Simulation summary

| crystal | symmetry | case | experimental value | functional | remark | result |
|---|---|---|---|---|---|---|
| TaSnPt<sub>2</sub>Te<sub>8</sub> | P2/m | - | - | r2SCAN+D3(BJ) | - | electronic DOS in a window of about ±0.4 eV centered on the Fermi energy 0.511 states/eV per atom |
| Ti<sub>3</sub>Ta<sub>2</sub>Al<sub>11</sub> | P4mm | - | - | DFT (PBE) | - | electronic DOS in a window of about ±0.4 eV centered on the Fermi energy 0.408 states/eV per atom |
| LuLaRu<sub>6</sub>Ge<sub>4</sub> | P6/mmm | under 3 GPa | - | r2SCAN meta-GGA | - | electronic DOS in a window of about ±0.4 eV centered on the Fermi energy 0.829 states/eV per atom |
| W3NbS4Te4 | Pm | +1.2% biaxial strain in the (010) plane | - | rev-vdW-DF2 | - | electronic DOS in a window of about ±0.4 eV centered on the Fermi energy 0.352 states/eV per atom |
| NbWMo<sub>2</sub>S<sub>8</sub> | P3m1 | (0001)-plane biaxial strain: +2.25% | - | GFN1-xTB (tight binding) | doubtful: the average over energy may be far from the value at the Fermi level itself, and can even change the other way | electronic DOS in a window of about ±0.4 eV centered on the Fermi energy 0.247 states/eV per atom |
| HfZr<sub>2</sub>TiSe<sub>8</sub> | Pmm2 | - | - | AM05 | - | electronic DOS in a window of about ±0.4 eV centered on the Fermi energy 0.479 states/eV per atom; spin polarization P close to the Fermi level 26.94 %; maximum spin magnetic moment on a single atom 0.502 μB |
| trigonal ReVS4 | P-3m1 | - | - | DFT-LDA | - | electronic DOS in a window of about ±0.4 eV centered on the Fermi energy 0.763 states/eV per atom; spin polarization P close to the Fermi level -0.99 %; maximum spin magnetic moment on a single atom 0.181 μB |
| RbC<sub>8</sub> | Fddd | fixed KC<sub>8</sub> cell | - | DFT (PBE) | doubtful | electronic DOS in a window of about ±0.4 eV centered on the Fermi energy 0.181 states/eV per atom |
| ZnPt<sub>3</sub> | P4/mmm | fixed FePt<sub>3</sub> cell | - | SCAN | - | electronic DOS in a window of about ±0.4 eV centered on the Fermi energy 0.654 states/eV per atom |
| Nb<sub>2</sub>Al<sub>3</sub>C<sub>4</sub> | P6<sub>3</sub>/mmc | - | - | DFT (PBEsol) | - | electronic DOS in a window of about ±0.4 eV centered on the Fermi energy 0.149 states/eV per atom |
| FeCo<sub>3</sub>S<sub>8</sub> | R-3 | (0001)-plane biaxial strain: +2% | - | PW91 | - | electronic DOS in a window of about ±0.4 eV centered on the Fermi energy 0.416 states/eV per atom; spin polarization P close to the Fermi level 64.05 %; maximum spin magnetic moment on a single atom 0.876 μB |
| Mg<sub>14</sub>AgSb | P-6m2 | [0001] axis strained uniaxially by +2% | - | DFT (PBEsol) | - | electronic DOS in a window of about ±0.4 eV centered on the Fermi energy 0.391 states/eV per atom; strain-induced change in total energy 1.732 meV/atom; σ (uniaxial, tension positive) 1.339 GPa |
| Al8P2N3Sb3 | P3m1 | - | - | DFT (PBE) | - | electronic DOS in a window of about ±0.4 eV centered on the Fermi energy 0.271 states/eV per atom |
| Ga<sub>5</sub>AlN<sub>3</sub>Sb<sub>3</sub> | Pm | - | - | SCAN | - | electronic DOS in a window of about ±0.4 eV centered on the Fermi energy 0.124 states/eV per atom |
| Al<sub>4</sub>TaC<sub>4</sub> | P-3m1 | - | - | DFT (PBE) | - | electronic DOS in a window of about ±0.4 eV centered on the Fermi energy 0.112 states/eV per atom |
| Ag<sub>2</sub>In | Pmm2 | (100)-plane biaxial strain: -1.2% | - | DFT (PBE) | - | electronic DOS in a window of about ±0.4 eV centered on the Fermi energy 0.307 states/eV per atom; average in-plane stress (tensile positive) -1.218 GPa |
| GeSi<sub>9</sub>C<sub>2</sub> | Cm | - | - | TPSS | - | electronic DOS in a window of about ±0.4 eV centered on the Fermi energy 0.110 states/eV per atom |
| HfTaC<sub>2</sub> | P2/m | P4/mmm-ordered | - | rev-vdW-DF2 | - | electronic DOS in a window of about ±0.4 eV centered on the Fermi energy 0.265 states/eV per atom |
| NbMnP | Pnma | [010] axis strained uniaxially by -2% | unstrained NbMnP (orthorhombic Pnma): ordered moment = 1.2 μB (for Mn, earlier magnetic structure determination) | DFT (PBE) | - | electronic DOS in a window of about ±0.4 eV centered on the Fermi energy 0.778 states/eV per atom; spin polarization P close to the Fermi level -40.65 %; maximum spin magnetic moment on a single atom 1.244 μB; strain-induced change in total energy 1.596 meV/atom; σ (uniaxial, tension positive) -1.739 GPa |
| HgCr<sub>2</sub>S<sub>4</sub> | Fd-3m | - | ordered moment = 2.71 μB (for Cr, 4.2 K) | DFT (PBEsol) | - | electronic DOS in a window of about ±0.4 eV centered on the Fermi energy 0.090 states/eV per atom; spin polarization P close to the Fermi level 37.40 %; maximum spin magnetic moment on a single atom 2.858 μB |
| TiRuNi<sub>2</sub>Si<sub>8</sub> | P2/m | under 4 GPa | - | r2SCAN meta-GGA | - | electronic DOS in a window of about ±0.4 eV centered on the Fermi energy 0.245 states/eV per atom |
| Fe3Pt2Pd3Cu4 | P2/m | - | - | DFT (PBEsol) | not the ground state | electronic DOS in a window of about ±0.4 eV centered on the Fermi energy 0.857 states/eV per atom; spin polarization P close to the Fermi level -59.77 %; maximum spin magnetic moment on a single atom 3.091 μB |
| Fe<sub>7</sub>Co<sub>4</sub>Ni<sub>3</sub> | P4/mmm | [001] axis strained uniaxially by -0.75% | - | DFT (PBEsol) | - | electronic DOS in a window of about ±0.4 eV centered on the Fermi energy 1.045 states/eV per atom; spin polarization P close to the Fermi level -67.19 %; maximum spin magnetic moment on a single atom 2.722 μB; σ (uniaxial, tension positive) -0.538 GPa |
| TaMo<sub>3</sub>S<sub>7</sub>Te | Cm | (100)-plane biaxial strain: -1.5% | - | DFT-LDA | doubtful | electronic DOS in a window of about ±0.4 eV centered on the Fermi energy 0.266 states/eV per atom |